DFT-r2SCAN run on GaTh2Hf3N3 [Cmcm], (011) surface finished: vacuum work function = 3.21 eV
r²SCAN+U run on Ga2Mo3O12 (gallium molybdate) [P2/c] finished: enthalpy of formation = -1.95 eV per atom
DFT-r2SCAN run on Ta3PbC2S2 [P63/mmc] finished: B_0 = 138 GPa
revTPSS run on NbZnGa2 [I4/mmm] finished: total magnetic moment per atom = 0.00 μB per atom
r²SCAN+rVV10 run on RbSc3O5 [C2/m] finished: enthalpy of formation = -3.50 eV per atom
r²SCAN+rVV10 run on Rb2AgBiSe4 [Fddd] finished: mass per unit volume = 5.37 g/cm³, cohesive energy E_c = 2.90 eV per atom, electronic density of states at the Fermi level N(E_F) = 0.123 per eV per atom
DFT-r2SCAN run on RhIrB2 [C2/m], (001)-oriented surface, slab: large finished: ΔE_H2O* (r2SCAN) = -0.65 eV
r²SCAN+rVV10 run on Cs3K3Ba4Ta2O12 [F222] finished: enthalpy of formation = -2.46 eV per atom
DFT-r2SCAN run on CsNaSbClF6 [Cmc21] finished: volume = 17.7 A^3/atom
r²SCAN+rVV10 run on β-krypton difluoride [P42/mnm] finished: calculated bandgap = 3.27 eV
DFT-r2SCAN run on ordered In1.5Ga0.5O3 [R3] finished: B_0 = 186 GPa
DFT-r2SCAN run on KCdVO4 [Cmcm] finished: volume = 14.6 A^3/atom; vs expt.: KCdVO4 (P21/c): volume = 15.03 Å³/atom (293 K, diffraction)